Computed values

GW (G0W0 from PBE) gives AgNO₂ [No. 44] a calculated bandgap energy of 3.08 eV.
TASK predicts that InAl₂P₃ [No. 156] (at 8 GPa) has an electron effective mass of 0.33 m₀.
r2SCAN gives RuCoIrSi6 [Imm2] a mean density of states in a window of roughly ±0.2 eV centred on E_F of 0.315 states/eV per atom.
r2SCAN predicts that Zn5S3Te2 [I-4m2] (remark: doubtful: it includes the strain energy of another functional's geometry) has an E_form of -0.76 eV atom⁻¹.
LDA gives Mo6RuNi [Pm-3] a mean density of states in a window of roughly ±0.2 eV centred on E_F of 1.288 states/eV per atom.
PBE predicts that Ag₅SnPbO₆ [No. 149] (-1.5% uniaxial strain along [11-20]) has a mean density of states in a window of roughly ±0.4 eV centred on E_F of 0.124 states/eV per atom, a strain energy per atom of 0.788 meV per atom and a uniaxial stress (+ tensile, − compressive) of -1.150 GPa.
PBEsol gives Ni₂MgGe [No. 225] an elastic constant C44 of 74.29 GPa, a Poisson's ratio (Voigt–Reuss–Hill average) of 0.359, a polycrystalline longitudinal elastic wave velocity v_l of 5.327 km/s, a transverse elastic wave velocity in the polycrystal of 2.501 km/s and a Debye characteristic temperature from elastic data of 362.1 K.
PBEsol predicts that calcite-type FeCO₃ (-1.6% biaxial strain in the (0001) plane) has an ε_⊥ (normal to the (0001) plane) of 2.003 %.
PBE predicts that a two-dimensional crystal of Zr₃S₂Se₄ has a valence band maximum below the vacuum level of 5.75 eV.
PBE gives rutile TiO2 [P42/mnm] (-1% uniaxial strain along [100]) an atomic volume of 10.6 Å^3/atom. In the lab, unstrained TiO2 (P42/mnm) shows a volume of 10.39 Å³/atom (diffraction).
PBEsol predicts that K₂PdAgF₆ [No. 225] has an E_form of -1.86 eV atom⁻¹.
LAK gives NiFe [R-3m] a total magnetic moment per atom of 1.81 μ_B/atom. In experiments on Fe0.5Ni0.5 (alloy, Fm-3m), the saturation moment per atom is 1.65 μB (magnetisation).
PBE+D4 gives Au₄N₃F₃ [No. 5] an atomic volume of 14.7 Å^3/atom.
PBEsol gives Ta₃NiSi₄ [No. 6] a shortest Ni–neighbor distance in the first coordination shell of 2.222 Å and a first-shell Ni bond distance (max.) of 2.815 Å.
PBEsol predicts that Sn2Si3 [Imm2] (+0.5% biaxial strain in the (100) plane) has an atomic volume of 25.4 Å^3/atom.
LDA predicts that CdSnO₂ [No. 99] (remark: doubtful: it relaxed to a cell whose proportions differ from the given one's by over 8%) has an atomic volume of 15.8 Å^3/atom.
PBE gives Na₂In₂S₃ [No. 12] (+1.6% biaxial strain in the (010) plane, other dimensions held) a strain energy per atom of 2.272 meV per atom and a direction-averaged in-plane stress σ_ip (positive for tension) of 0.996 GPa.
PBE predicts that Cs2AgYCl6 [Fm-3m] has a lowest optical-branch frequency at the BZ center (negative for an imaginary mode) of 13.93 cm⁻¹, an average high-frequency dielectric constant of 3.081, a zero-frequency electronic refractive index (directional average) of 1.755 and a Δn (n_e − n_o) of 0.000.
PET-OMat-S (machine-learned potential) predicts that alpha-Li₃Sb has a bulk modulus B_0 of 28 GPa.
PBE+U predicts that Cs₅Co₂FeO₆ [No. 122] has an E_form of -1.48 eV atom⁻¹.
PBEsol gives Cs₂Pb₂Cl₃Br₃ [No. 25] an atomic volume of 38.1 Å^3/atom.
LDA gives a two-dimensional crystal of MnCuSSe (remark: not the ground state) a total magnetic moment per atom of 1.00 μ_B/atom.
Stillinger-Weber (force field) gives ordered Cd₀.₈Hg₀.₂S [No. 44] (+2% biaxial strain in the (001) plane) an atomic volume of 25.5 Å^3/atom.
PET-OMAD-S (machine-learned potential) predicts that PbZn2PAs [P4mm] has an elastic constant C11 of 88.17 GPa, an elastic constant C12 of 21.73 GPa, an elastic constant C13 of 41.07 GPa, an elastic constant C33 of 80.05 GPa and an elastic constant C44 of -10.18 GPa.
MACE-MPA-0 (machine-learned potential) predicts that GeC [No. 156] (-3% biaxial strain in the (0001) plane) has an atomic volume of 11.8 Å^3/atom.
GFN1-xTB (tight binding) predicts that GeSi₅ [No. 51] (at 1.5 GPa) (remark: without LO-TO splitting) has a top zone-centre optical mode of 455 cm⁻¹.
SevenNet-0 (machine-learned potential) gives Ge2Si3C3Sn2 [R3m] an atomic volume of 16.5 Å^3/atom.
r2SCAN gives ordered Si₀.₅Ge₀.₅ [No. 156] (at 4 GPa) an atomic volume of 20.5 Å^3/atom.
HSE06 gives ordered Hf₀.₅Ti₀.₅S₂ [No. 164] (+1% biaxial strain in the (0001) plane) a calculated direct band gap of 1.020 eV.
BKS (force field) gives beta-quartz SiO₂ (+1% uniaxial strain along [1-100]) a strain energy per atom of 0.582 meV per atom and a uniaxial stress (+ tensile, − compressive) of 1.348 GPa.
WC gives Li₃Ge [No. 225] a mean density of states in a window of roughly ±0.2 eV centred on E_F of 0.325 states/eV per atom and an average Fermi velocity of 7.619 10⁵ m/s.
PBEsol predicts that cubic NbN (at 4.5 GPa) has a mean density of states in a window of roughly ±0.2 eV centred on E_F of 0.464 states/eV per atom.